Calculations on trigonal TiTl2LiCl6 [P-3m1, no. 164] with HSE06 yield a formation enthalpy of -1.61 eV/atom.
With rVV10, we obtain for a two-dimensional structure of monoclinic Sn4GeS4Se6 [Cm, no. 8] (thickness 1 layer) a formation enthalpy of -0.23 eV/atom.
Calculations on V4CuTe8 [F-43m] with MS-PBEl (remark: doubtful: it includes the strain energy of another functional's geometry) yield a formation enthalpy of -0.38 eV/atom.
Calculations on tetragonal Al8Mn4ScHf [P4/mmm, no. 123] with r²SCAN (remark: doubtful) yield a formation enthalpy of -0.35 eV/atom.
Calculations on trigonal NbZr2CN2 [P-3m1, no. 164] with PET-OMat-S (machine-learned potential) yield a formation enthalpy of -1.25 eV/atom.
With LDA, we obtain for MgPt2Al [I4/mmm] (remark: doubtful: it includes the strain energy of another functional's geometry) a formation enthalpy of -0.96 eV/atom.
Calculations on monoclinic Zn2Ag2Au3 [C2/m, no. 12] with PBEsol yield a formation enthalpy of -0.13 eV/atom.
Calculations on rhombohedral YLaO3 [R-3, no. 148] with LAK yield a formation enthalpy of -3.82 eV/atom.
With PBEsol, we obtain for B2 GaRh a formation enthalpy of -0.70 eV/atom. In the lab, GaRh (Pm-3m) shows a formation enthalpy of -146.4 kJ/mol (powder, high-temperature direct synthesis calorimetry).
Calculations on trigonal MoSn3Zr2Se12 [P312, no. 149] with HSE06 (remark: doubtful: it includes the strain energy of another functional's geometry) yield a formation enthalpy of -0.67 eV/atom.
With LDA, we obtain for monoclinic AlGaIn2Se6 [C2/c, no. 15] (remark: doubtful: it includes the strain energy of another functional's geometry) a formation enthalpy of -0.53 eV/atom.
With MACE-MPA-0 (machine-learned potential), we obtain for SrPd4In [F-43m] a formation enthalpy of -0.51 eV/atom.
Calculations on tetragonal PdLaGeN [P4/nmm, no. 129] with HSE06 (remark: doubtful: it includes the strain energy of another functional's geometry) yield a formation enthalpy of -1.01 eV/atom.
Calculations on monoclinic MoBiN3 [C2/c, no. 15] with PET-MAD-S 1.6 (machine-learned potential) yield a formation enthalpy of -0.02 eV/atom.
Calculations on monoclinic Ti3HfMg2O10 [Cm, no. 8] with r2SCAN-L (remark: doubtful: it includes the strain energy of another functional's geometry) yield a formation enthalpy of -3.27 eV/atom.
Calculations on hexagonal SnCa3 [P6_3/m, no. 176] with r²SCAN yield a formation enthalpy of -0.53 eV/atom.
With r²SCAN, we obtain for W2Sb3 [C2/m] a formation enthalpy of 0.28 eV/atom.
Calculations on SrCaNF [R3m] with HSE06 yield a formation enthalpy of -1.96 eV/atom.
With r²SCAN, we obtain for CrPt3 [P63/mmc] a formation enthalpy of -0.30 eV/atom.
Calculations on monoclinic OsSbS [P2_1/c, no. 14] with MS-PBEl (remark: doubtful: it includes the strain energy of another functional's geometry) yield a formation enthalpy of -0.16 eV/atom.
Calculations on orthorhombic AlMnSi [Pnma, no. 62] with LDA (remark: doubtful: it includes the strain energy of another functional's geometry) yield a formation enthalpy of -0.40 eV/atom.
With HSE06, we obtain for tetragonal CrLaCl2F4 [I4/mmm, no. 139] a formation enthalpy of -3.09 eV/atom.
Calculations on tetragonal PtNiTl4Br8 [I4/mmm, no. 139] with SevenNet-l3i5 (machine-learned potential) yield a formation enthalpy of -0.70 eV/atom.
With PET-OMAD-S (machine-learned potential), we obtain for orthorhombic CdTlBr3 [Pnma, no. 62] a formation enthalpy of -0.96 eV/atom.